First-principles data

tetragonal B1 Nb1 O4 (I4_1/a, #88) by HSE => calculated least direct gap 4.10 eV
Sb2O2(CO3) (Cc) by HSE => calculated least direct gap 4.75 eV
tetragonal Cu1 K1 Mn1 S2 (I-4m2, #119) by HSE => calculated least direct gap 3.04 eV
orthorhombic Br1 O1 Sc1 (Pmmn, #59) by HSE => calculated least direct gap 4.86 eV
hexagonal As1 Sb1 (P6_3mc, #186) by HSE06+D3 => calculated least direct gap 1.32 eV, calculated band gap with spin-orbit coupling 0.51 eV, density 4.99 g/cm³, energy above competing phases 210 meV/atom [expt.: As1 Sb1 (R3m): band gap 0 eV (metallic, no gap); As1 Sb1 (hexagonal, R-3m): density 6 g/cm³ (298 K)]
triclinic Bi1 O6 Sr2 Ta1 (P-1, #2) by HSE => calculated least direct gap 3.82 eV, calculated band gap with spin-orbit coupling 3.24 eV, density 7.42 g/cm³, energy above competing phases 38 meV/atom
CaGa2SiO6 (P-1) by r²SCAN => calculated least direct gap 4.39 eV
trigonal Bi1 F1 Te1 (P3m1, #156) by HSE => calculated least direct gap 1.62 eV
In3Al3Si5O16 (P21) by r²SCAN => calculated least direct gap 3.20 eV
monoclinic Ca1 N1 Nb1 O2 (Cc, #9) by HSE => calculated least direct gap 3.38 eV
cubic Bi1 Co1 Th1 (F-43m, #216) by HSE => calculated least direct gap 1.74 eV
orthorhombic F5 O2 Rb1 Ti2 (Pmmm, #47) by r²SCAN => calculated least direct gap 2.87 eV
CsLuInAsTe2 (Cmcm) by r²SCAN+rVV10 => calculated least direct gap 1.07 eV
trigonal Bi2 Na3 Y1 (P-3m1, #164) by HSE => calculated least direct gap 0.58 eV
monoclinic Bi1 Cs1 Pb1 S3 (P2_1/m, #11) by HSE => calculated least direct gap 1.81 eV, calculated band gap with spin-orbit coupling 1.11 eV
orthorhombic Al1 P1 Si2 (Pmm2, #25) by r²SCAN => calculated least direct gap 1.04 eV
cubic Li3 S4 V1 (P-43m, #215) by HSE => calculated least direct gap 3.27 eV
monoclinic Al1 O8 Sn2 Ta1 (P2, #3) by HSE => calculated least direct gap 4.94 eV
orthorhombic F7 Lu2 Rb1 (Cmmm, #65) by r²SCAN => calculated least direct gap 7.29 eV
rhombohedral Ga1 I1 N2 Sr2 (R-3m, #166) by r²SCAN+rVV10 => calculated least direct gap 2.50 eV
orthorhombic O7 P2 Th1 (P2_12_12_1, #19) by r²SCAN => calculated least direct gap 5.97 eV
orthorhombic Al1 C1 F1 N2 (Pmmm, #47) by HSE => calculated least direct gap 3.31 eV, density 2.59 g/cm³, energy above competing phases 121 meV/atom
trigonal O3 U1 (P-3m1, #164) by HSE => calculated least direct gap 3.72 eV [expt.: O3 U1 (P21): band gap 2.17 eV (experimental value quoted from Idriss)]
Y3Sc2Ga3O12 (Ia-3d) by HSE => calculated least direct gap 5.51 eV
trigonal S5 Se1 Sn2 Zr1 (P3m1, #156) by HSE => calculated least direct gap 2.03 eV
rhombohedral Ge1 Pt1 Se1 (R3, #146) by r²SCAN+rVV10 => calculated least direct gap 1.33 eV
AlH3 (R-3c) by HSE => calculated least direct gap 3.59 eV [expt.: optical gap 3.72 eV (powder, UV-vis diffuse reflectance absorption edge)]
orthorhombic Cu1 Pb1 S3 Sc1 (Cmcm, #63) by r²SCAN => calculated least direct gap 1.59 eV
rhombohedral Li1 Se2 Sm1 (R-3m, #166) by r²SCAN+rVV10 (remark: 4f levels left out) => calculated least direct gap 2.75 eV
baddeleyite-type TiO2 by HSE => calculated least direct gap 3.86 eV [expt.: TiO2 (anatase, I41/amd): smallest direct gap 3.5 eV]
cubic F6 Ga1 Na1 Tl2 (Fm-3m, #225) by HSE => calculated least direct gap 5.59 eV
monoclinic I1 Sb1 Te1 (C2/m, #12) by HSE => calculated least direct gap 1.62 eV